Calculated properties

- orthorhombic BGaMo (space group Cmcm, #63): r²SCAN highest zone-centre line's slope with pressure 3.32 cm⁻¹ per GPa, highest zone-centre line's Grüneisen parameter 0.96, highest Raman-active line's slope with pressure 3.32 cm⁻¹ per GPa, least Grüneisen parameter of a zone-centre line above 50 cm⁻¹ 0.96, bulk modulus under hydrostatic pressure 224 GPa, highest vibration at Γ, without the longitudinal shift 774 cm⁻¹
- SrCuAs (space group P63/mmc): r²SCAN highest zone-centre line's slope with pressure 6.48 cm⁻¹ per GPa, highest zone-centre line's Grüneisen parameter 2.03, highest Raman-active line's slope with pressure 6.48 cm⁻¹ per GPa, least Grüneisen parameter of a zone-centre line above 50 cm⁻¹ 0.04, bulk modulus under hydrostatic pressure 62 GPa, highest vibration at Γ, without the longitudinal shift 199 cm⁻¹
- tetragonal Be₂N₂Ra (space group I4/mcm, #140): r²SCAN highest zone-centre line's slope with pressure 12.46 cm⁻¹ per GPa, highest zone-centre line's Grüneisen parameter 1.22, highest Raman-active line's slope with pressure 12.46 cm⁻¹ per GPa, least Grüneisen parameter of a zone-centre line above 50 cm⁻¹ -8.54, bulk modulus under hydrostatic pressure 96 GPa, highest vibration at Γ, without the longitudinal shift 976 cm⁻¹
- hexagonal AsCaCu (space group P6₃/mmc, #194): r²SCAN highest zone-centre line's slope with pressure 4.88 cm⁻¹ per GPa, highest zone-centre line's Grüneisen parameter 1.30, highest Raman-active line's slope with pressure 5.61 cm⁻¹ per GPa, least Grüneisen parameter of a zone-centre line above 50 cm⁻¹ -0.96, bulk modulus under hydrostatic pressure 67 GPa, highest vibration at Γ, without the longitudinal shift 250 cm⁻¹
- cubic barium zirconate: r²SCAN highest zone-centre line's slope with pressure 7.58 cm⁻¹ per GPa, highest zone-centre line's Grüneisen parameter 2.50, least Grüneisen parameter of a zone-centre line above 50 cm⁻¹ -0.78, bulk modulus under hydrostatic pressure 163 GPa, highest vibration at Γ, without the longitudinal shift 495 cm⁻¹; vs experiment: highest zone-centre phonon = 516 cm⁻¹ (cubic perovskite, single crystal, infrared reflectivity with Kramers-Kronig analysis)
- LiBaF3 (space group Pm-3m): r²SCAN highest zone-centre line's slope with pressure 9.34 cm⁻¹ per GPa, highest zone-centre line's Grüneisen parameter 1.97, least Grüneisen parameter of a zone-centre line above 50 cm⁻¹ 1.20, bulk modulus under hydrostatic pressure 80 GPa, highest vibration at Γ, without the longitudinal shift 380 cm⁻¹
- ZnAu2O4 (space group C2/c): r²SCAN highest zone-centre line's slope with pressure 3.24 cm⁻¹ per GPa, highest zone-centre line's Grüneisen parameter 0.63, highest Raman-active line's slope with pressure 3.24 cm⁻¹ per GPa, least Grüneisen parameter of a zone-centre line above 50 cm⁻¹ -2.06, bulk modulus under hydrostatic pressure 121 GPa, highest vibration at Γ, without the longitudinal shift 625 cm⁻¹
- trigonal AuBeS₃Sc (space group P3m1, #156): r²SCAN highest zone-centre line's slope with pressure 7.34 cm⁻¹ per GPa, highest zone-centre line's Grüneisen parameter 0.90, highest Raman-active line's slope with pressure 7.34 cm⁻¹ per GPa, least Grüneisen parameter of a zone-centre line above 50 cm⁻¹ -0.62, bulk modulus under hydrostatic pressure 73 GPa, highest vibration at Γ, without the longitudinal shift 592 cm⁻¹